Calculated properties

r2SCAN run on MgPtO₃ in R3̄ finished: shear modulus μ = 75 GPa, E-modulus = 198 GPa
r2SCAN run on Zr₂TiN₂ in R3̄m finished: shear modulus μ = 86 GPa, E-modulus = 224 GPa
r2SCAN+U+rVV10 run on CoC₄H₂O₄·3H₂O in P1̄ finished: average volume per atom = 9.1 A^3/atom [experiment: volume = 9.49 Å³/atom (167 K, diffraction)]
r2SCAN run on InPS₄ in I4̄ finished: shear modulus μ = 13 GPa, E-modulus = 33 GPa
r2SCANh run on Cs₂CuMnCl₆ in C2/m finished: net magnetization = 0.40 μ_B/atom
r2SCAN+rVV10 run on (101̄0)-oriented In₂BiSe surface in P3̄m1 finished: surface energy σ = 0.45 J/m²
HSE06 run on 2H-CuAlO₂ in P6₃/mmc finished: calculated minimum direct energy gap = 3.94 eV
r2SCAN+DMFT at 600 K with U = 5.3 eV, paramagnetic run on KIrO₃ in Pm3̄m, u: 5.3, double counting: following, bands: r2scan, kelvin: 600 finished: paramagnetic DMFT band gap = 0.0 eV, correlation-induced mass enhancement calculated with DMFT = 1.35, linear specific-heat coefficient γ (DMFT, per f.u.) = 19.5 mJ/(mol K²), DMFT long-time local moment along one axis in the paramagnetic state, maximum over sites = 0.43 μB, largest DMFT instantaneous local moment m_inst along the spin quantisation axis = 1.517 μB
r2SCAN run on (001)-oriented Au₂ZrAl surface in Pmmn finished: E_vac − E_F = 4.47 eV
r2SCAN run on CaSeO₃ in P2₁/c finished: net magnetization = 0.00 μ_B/atom
r2SCAN+U+rVV10 run on Co(OH)₂ in C2/m finished: shear modulus μ = 38 GPa, E-modulus = 97 GPa
r2SCAN+U run on ErCrO₃ in Pnma finished: bulk modulus B = 214 GPa
spin-polarised G0W0 from r2SCAN run on CuCrO2 in P63/mmc finished: E(lowest empty d) − E_CBM (G0W0, r2SCAN starting point) = 0.00 eV
r2SCAN run on La₃Sb₂S in P3̄m1 finished: E_f = -1.80 eV atom⁻¹
r2SCAN run on Fe₃Pd₄ in C2/m finished: bulk modulus B = 176 GPa
r2SCAN+rVV10 run on Sn₄Te₃S in P2/c finished: net magnetization = 0.00 μ_B/atom
r2SCAN run on Ti₄AlGe₆Si in Pmm2 finished: shear modulus μ = 90 GPa, E-modulus = 216 GPa
PBEsol+DMFT at 600 K with a fixed double counting, paramagnetic run on CoAlSi in P21/m finished: paramagnetic DMFT band gap = 0.0 eV, correlation-induced mass enhancement calculated with DMFT = 1.19, linear specific-heat coefficient γ (DMFT, per f.u.) = 4.2 mJ/(mol K²), largest DMFT instantaneous local moment m_inst along the spin quantisation axis = 1.30 μB, DMFT long-time local moment along one axis in the paramagnetic state, maximum over sites = 0.09 μB
r2SCANh run on LiCdFeF₆ in P3̄1c finished: net magnetization = 0.00 μ_B/atom
AFQMC on the volume (with the RPA's size correction) run on wurtzite-derived ZnSiN₂ finished: AFQMC bulk modulus = 214 GPa, AFQMC equilibrium volume = 10.35 A^3/atom, AFQMC volume correction = 0.7 %
HSE06 run on Cu₆I₅Br in P3m1 finished: calculated bandgap energy = 2.56 eV
PBEsol run on inverse Heusler Fe₂CoSi finished: bulk modulus B = 248 GPa
r2SCAN+U+rVV10 run on Li₄Sn₃V₅O₁₆ in P1 (remark: the magnetic order is undecided) finished: highest magnetic moment on any atom = 1.59 μB, magnetisation μ_0M = 0.35 T, energy of the lowest non-ferromagnetic order relative to the ferromagnetic state = -1 meV per magnetic atom
spin-polarised G0W0 from HSE06 run on crednerite (CuMnO₂) finished: E(lowest unoccupied d) − E_CBM (G₀W₀/HSE06) = 0.00 eV